Simulation summary

GeSi₂(001) surface [C2/m, no. 12], 4.5 Å film with H-terminated surfaces
functional: LDA
electron affinity: 3.2 eV

Ag₂CO₃(001) surface [P2₁/m, no. 11], thickness t = 14.8 Å
functional: r²SCAN
ionisation energy: 6.5 eV

D019 WCo3 [P63/mmc]
functional: PET-OMat-S (machine-learned potential)
volume: 12 Å³ per atom
lab value: volume 11.69 Å³/atom (diffraction)

Al₂CuIr(10-10) surface [P6₃mc, no. 186], thickness t = 10.8 Å
functional: GGA-PBEsol
work function: 4.2 eV

WS₂O [P4/mmm, no. 123]
functional: GGA-PBEsol
remark: doubtful: the cell and its end members may not have kept one structure
formation energy referenced to the Pm-3m phases of WO₃ and WS₃: 4.641 meV/atom

Pt₂Ta₂S₆TeSe, two-dimensional crystal
functional: MACE-MPA-0 (machine-learned potential)
mixing enthalpy ΔH_mix with respect to TaPtS₃Se and TaPtS₃Te in the same 2D structure: 3.618 meV/atom

KO3Cl phase II [R3m], (11-20) surface, 5.7 Å film
functional: GGA-PBEsol
calculated band-gap energy: 5.6 eV
lab value: bulk KO3Cl (P21/m): band gap 8.0 eV (reflection and photoemission yield spectra)

Ta₂HfSi₉C₁₂ [P31m, no. 157]
functional: GGA-PBEsol
near-Fermi-level density of states (DOS, window half-width ≈ 0.4 eV): 0.205 states/eV per atom

LaSbO₄(010) surface [Pbcn, no. 60], thickness t = 12.9 Å
functional: GGA-PBE
electron affinity: 2.5 eV

ZnMgO₂(11-20) surface [P3m1, no. 156], thickness t = 4.9 Å
functional: GGA-PBE
electron affinity: 3.4 eV

MoSnSi [P3212], (0001) surface, 4.7 Å film
functional: MACE-MPA-0 (machine-learned potential)
surface energy σ: 0.9 J/m2

SnSi₇C₈ [Cm, no. 8]
functional: HSE06@PBE
calculated largest spacing between adjacent energy levels near the Fermi level: 2.550 eV
calculated gap between the highest occupied and lowest unoccupied levels: 2.550 eV